Calculated properties

At the PBEsol level, MgLu3O in Pm-3m shows a B_0 of 82 GPa.

According to r2SCAN, Al3Ni2Co in P4/mmm has a formation energy from the elements of -0.6 eV per atom.

According to HSE06, Ca2SrBaP2O in I4mm (+1% uniaxial deformation along [001], cell otherwise fixed) has a lowest ω_opt(Γ) (< 0 if imaginary) of 81.73 cm⁻¹.

According to r2SCAN, zinc telluride in P3m1 has a density ρ of 5.607 g/cm3, a mean nearest-neighbour (NN) spacing of 2.646 Å, a length of lattice vector a of 4.318 Å, a c-axis lattice parameter of 28.32 Å and an avg. NN distance at the Te site (4 neighbors) of 2.648 Å. Experiment gives ZnTe (F-43m) a density of 5.636 g/cm³ (300 K).

According to RS-DDH, K2HfTeO6 in Fm-3m has a calculated E_gap of 5.1 eV.

At the HSE06 level, Ba2SrCaTe4 in P2/m shows a calculated E_gap of 2.3 eV.

At the TASK level, IrBaAgH6 in F-43m shows a directionally averaged hole effective mass (harmonic mean) of 1.417 mₑ.

According to rev-vdW-DF2, Zn2MgCaSr2N4 in Amm2 has a formation energy from the elements of -0.6 eV per atom.

According to PBE0+SOC, zircon-type ScVO4 in I41/amd (at 6 GPa) has a calculated minimum direct band gap of 4.973 eV. Measurements on ScVO4 (I41/amd) at ambient pressure find an optical gap of 3.49 eV (77 K, lowest band of the luminescence excitation spectrum).

According to r2SCAN, Pt3Ru in Pmmm has a density ρ of 19.23 g/cm3, a mean nearest-neighbour (NN) spacing of 2.707 Å, a length of lattice vector a of 2.758 Å, a b-axis length of 3.888 Å, a c-axis lattice parameter of 5.529 Å and an avg. NN distance at the Ru site (12 neighbors) of 2.741 Å.

According to PBEsol, ordered CdSn0.5Si0.5As2 in I-42m has an electronic density of states near the Fermi level (within about 0.2 eV) of 0.106 states/eV per atom, a VRH shear modulus G of 24.67 GPa, a Young's modulus (Voigt–Reuss–Hill average) of 65.06 GPa, a C11 of 78.53 GPa, a C12 of 48.69 GPa and a C13 of 48.99 GPa.

According to r2SCAN, Mg2Hg4Se3S3 in P1 has a calculated minimum direct band gap of 0.845 eV.

At the HSE12 level, FeVSb in P63/mmc (remark: doubtful; without LO-TO splitting) shows a maximum zone-center phonon frequency (no LO-TO splitting) of 234 cm⁻¹.

According to AM05, Ba2Sr2ZnAu in P-4m2 (remark: doubtful: it includes the strain energy of another functional's geometry) has a ΔH_mix relative to Sr4ZnAu (P4/mmm) and Ba4ZnAu (P4/mmm) of 0.641 meV per atom.

According to PBEsol, ordered Ba0.75Sr0.25Cl2 in Pm-3m has a static dielectric constant κ of 8.

At the PET-OMat-S (machine-learned potential) level, Sn2Si8GeC in Cm shows a VRH shear modulus G of 50.15 GPa, a Young's modulus (Voigt–Reuss–Hill average) of 124.3 GPa, an ω_max(Γ) of the simulation cell of 661.7 cm⁻¹, a ΔH_mix relative to SnSi4C (P3m1) and SnSi4Ge (P3m1) of 9.724 meV per atom, a Poisson's ratio ν_H in the Hill approximation of 0.240 and a Vickers hardness predicted by an empirical model of 7.573 GPa.